First-principles data

formula; space group; case; lab value; theory; remark; result
A15 triniobium aluminide; -; uniaxial strain ε = -1.5% along [001]; -; rVV10; -; near-Fermi-level density of states (DOS, window half-width ≈ 0.2 eV) 1.473 states/eV per atom
NbSi; Amm2, No. 38; -; -; r2SCAN; -; "crystallographic density Dx 6.305 g/cm^3; mean nearest-neighbour distance 2.631 Å; a 3.898 Å; unit-cell parameter b 3.371 Å; unit cell dimension c 4.849 Å; d_min(Nb–any atom) 2.631 Å"
Na3TeF; Pm-3m, No. 221; (001) plane strained biaxially by +0.5%; -; PBEsol; -; effective mass of electrons 0.23 mₑ
Hg2MgSSe2; P-3m1; -; -; LDA; -; near-Fermi-level density of states (DOS, window half-width ≈ 0.2 eV) 0.388 states/eV per atom
Cs3K2AuP2; R-3m, No. 166; -; -; PET-OMat-S (machine-learned potential); -; atomic volume 36.0 A^3/atom
xenon; Im-3m, No. 229; 3 GPa; Xe (solid, Fm-3m) at ambient pressure: exciton binding energy = 1 eV (single crystal, n=1 Frenkel exciton), refractive index = 1.485 (at 589 nm, 80 K); HSE06+BSE; -; "binding energy of the lowest zero-momentum exciton 0.692 eV; E_opt (first bright exciton) 6.897 eV; n at 589 nm including e–h interaction 1.839"
KOsOBr4; C2/m, No. 12; uniaxial strain ε = -2.4% along [001]; -; r2SCAN+D3(BJ); -; atomic volume 24.9 A^3/atom
LiMnAs; P4/nmm; +1% biaxial strain in the (100) plane; LiMnAs (P4/nmm): ordered moment = 3.72 μB (for Mn, at 1.6 K, by neutron diffraction, on a powder); PBEsol; -; "largest atomic spin magnetic moment 3.462 Bohr magnetons; strain energy Es 1.021 meV per atom; average in-plane stress (σxx + σyy)/2 (tensile > 0) 1.078 GPa"
InGa5B2P8; R3m; -; -; PET-OMat-S (machine-learned potential); -; lowest optical-branch frequency at the BZ center (negative for an imaginary mode) 38.63 cm-1
SbAs5S3Se6; Cm; +3% uniaxial strain along [100]; -; rev-vdW-DF2; -; "strain energy Es 5.196 meV per atom; stress along the uniaxial loading direction (positive for tension) 2.272 GPa"
Ni3In2; P-3m1; on the lattice of Au3In2; -; r2SCAN; -; calculated VBM–CBM gap 0.00 eV
Re3Si; Fm-3m, No. 225; at the lattice parameters of Ti3Si; -; revTPSS; -; near-Fermi-level density of states (DOS, window half-width ≈ 0.2 eV) 0.916 states/eV per atom
WMo2Ge2Si4; C2/m; -; -; PET-MAD-S 1.6 (machine-learned potential); -; atomic volume 13.9 A^3/atom
Ag7Cu; P4/mmm, No. 123; -; -; GFN1-xTB (tight binding); -; "C44 33.18 GPa; Poisson's ratio from the Hill-averaged bulk and shear moduli 0.405; longitudinal wave speed cL in a polycrystal 3.868 km s⁻¹; vt (polycrystal) 1.543 km s⁻¹; elastic Debye temperature θD 197.7 K"
C10H7N3; P-1, No. 2; (010) plane strained biaxially by +1.2%; unstrained C10H7N3 (P-1): volume = 10.56 Å³/atom (293 K, diffraction); r2SCAN+D3(BJ); -; atomic volume 10.2 A^3/atom
C4H8N2O4; C2/m, No. 12; -; -; MN15-L; -; calculated VBM–CBM gap 3.42 eV
ZrV3O6; R-3; -; -; PBEsol; -; heat of formation -2.67 eV per atom
Ga2TeS; P-6m2; P3m1 order with 0% unlike pairs; -; LDA; doubtful: it includes the strain energy of another functional's geometry; energy relative to the ordered P63mc structure -0.401 meV per atom
BeCd6Te7; R3, No. 146; -; -; r2SCAN; -; atomic volume 33.1 A^3/atom
RbCrS2O8; P-3, No. 147; -; -; HSE06; -; calculated VBM–CBM gap 5.08 eV
MgCu2SiSSe3; Cm, No. 8; ordered Cm structure with 50% unlike-atom pairs; -; HSEsol; doubtful: it includes the strain energy of another functional's geometry; configurational energy relative to the ordered Cm structure containing 67% unlike pairs 24.02 meV per atom
BaSrNiSbO6; F-43m; +2% biaxial strain in the (001) plane, other dimensions held; -; PET-MAD-S 1.6 (machine-learned potential); -; "strain energy Es 10.09 meV per atom; average in-plane stress (σxx + σyy)/2 (tensile > 0) 6.114 GPa"
BeAg2HfS4; I-42m, No. 121; -; -; PET-MAD-S 1.6 (machine-learned potential); -; "VRH shear modulus G 13.62 GPa; VRH-averaged elastic modulus E 38.23 GPa; C11 80.62 GPa; C12 63.62 GPa; C13 55.92 GPa; C33 82.39 GPa"
Zn6SSe2Te3; Pmm2, No. 25; -; -; PBEsol; doubtful; "average high-frequency dielectric constant 8.228; mean long-wavelength refractive index 2.869"
MgScIr4; F-43m, No. 216; +1% strain along [111], no Poisson relaxation; -; HSE06; -; calculated VBM–CBM gap 0.00 eV
Mg6Cd2Zn4Te3S9; Pm, No. 6; -; -; PBE0; -; "calculated lowest direct band-gap energy E_dir 2.119 eV; median energy of optical excitations 7.464 eV"
Cs3NaS2; P-4m2, No. 115; -; -; HLE16; -; "average high-frequency dielectric constant 2.793; mean long-wavelength refractive index 1.671"
Pt3CuNiAl3; I4mm, No. 107; (100) plane strained biaxially by -2%; -; r2SCAN; -; atomic volume 13.7 A^3/atom
Zn4S2SeTe; P3m1; -; -; r2SCAN; -; "a 3.985 Å; unit cell dimension c 26.18 Å; crystallographic density Dx 4.909 g/cm^3; mean nearest-neighbour distance 2.394 Å"
fluorite-type purple gold; -; uniaxial strain ε = +2% along [110]; -; MACE-MPA-0 (machine-learned potential); -; "strain energy Es 3.055 meV per atom; stress along the uniaxial loading direction (positive for tension) 2.660 GPa"
C20H14S2; P21/c, No. 14; 4 GPa; -; rVV10; -; effective mass of electrons 1.19 mₑ
MnAg4Sn; R3m, No. 160; -; -; PBEsol; -; "crystallographic density Dx 9.057 g/cm^3; mean nearest-neighbour distance 2.844 Å; a 5.386 Å; unit cell dimension c 13.25 Å; mean distance d_avg of the 6 nearest atoms from the Ag site 2.697 Å"